First-principles data

formula & symmetry & case & method & remark & result & measured \\
\hline
Sr2TiHfO6 & P4/mmm & at 6 GPa & DFT-PBE & - & volume 12.8 Å³/atom & - \\
W2TaReS8 & P-6m2 & - & PET-OMat-S (machine-learned potential) & doubtful: it includes the strain energy of another functional's geometry & formation energy -0.71 eV/atom & - \\
hexagonal W$_{4}$GaAlC$_{2}$ & P$\bar{6}$m2 & -1% uniaxial strain along [0001] & DFT (LDA) & - & density of states within about 0.2 eV of the Fermi level 0.529 states/eV per atom & - \\
tetragonal Ca$_{2}$SnTiO$_{6}$ & P4/mmm & - & DFT-PBE & - & volume 12.7 Å³/atom & - \\
rock-salt BaO & Fm$\bar{3}$m & at 1 GPa & GW (G0W0@PBE) & - & computed band gap 3.25 eV & BaO (Fm-3m) at ambient pressure: band gap = 4.2 eV (single crystal) \\
stishovite (SiO$_{2}$) & P4$_{2}$/mnm & - & PBE0 & - & computed smallest direct gap 7.866 eV & optical gap = 8.75 eV (single crystal, 290 K, optical absorption threshold) \\
monoclinic Sn$_{2}$Si$_{4}$C$_{3}$Ge$_{3}$ & Cm & - & DFT-r2SCAN & - & lattice constant a 19.10 Å; lattice constant b 3.569 Å; lattice constant c 6.021 Å; density 4.885 g/cm³; mean distance to the nearest neighbour 2.087 Å; β of the conventional cell 91.20 ° & - \\
CdZnO2 & R3m & +2% uniaxial strain along [0001] & DFT-PBE & - & lattice constant a 3.403 Å; lattice constant c 17.57 Å; density 5.930 g/cm³; mean distance to the nearest neighbour 2.056 Å; shortest distance from Zn to its first shell of neighbours 1.976 Å; longest distance from Zn to its first shell of neighbours 2.069 Å & - \\
D0a TaNi$_{3}$ & - & -2.4% uniaxial strain along [001] & EAM (force field) & - & volume 11.8 Å³/atom & unstrained TaNi3 (Pmmn): volume = 12.34 Å³/atom (diffraction) \\
Pb2HfTiO6 & P4/mmm & - & DFT-PBEsol & - & computed smallest direct gap 2.195 eV & - \\
cubic antiperovskite Mn$_{3}$InC & - & - & DFT-PBE & - & volume 12.3 Å³/atom & - \\
SnSi4Ge5 & I-4 & -0.8% uniaxial strain along [001] & GFN1-xTB (tight binding) & - & volume 23.8 Å³/atom & - \\
KTlBr2 & P-3m1 & - & DFT-PBE & - & lowest optical phonon at the zone centre (negative if imaginary) 30.02 cm⁻¹; mean electronic relative permittivity 3.341; long-wavelength refractive index (mean over directions) 1.828; birefringence (extraordinary less ordinary index) -0.015 & - \\
trigonal Li$_{2}$Pb$_{2}$Mg$_{2}$O$_{5}$ & P$\bar{3}$m1 & - & PET-MAD-S 1.6 (machine-learned potential) & - & volume 11.9 Å³/atom & - \\
tetragonal VTaC$_{2}$ & P4/mmm & - & AM05 & - & elastic constant C13 114.9 GPa; elastic constant C33 762.9 GPa; elastic constant C44 186.0 GPa & - \\
rhombohedral Ag$_{5}$Ge$_{2}$ & R$\bar{3}$m & -0.5% biaxial strain in the (10-10) plane & PET-OMat-S (machine-learned potential) & - & energy relative to the unstrained cell 0.118 meV/atom; mean in-plane stress, positive in tension -0.183 GPa & - \\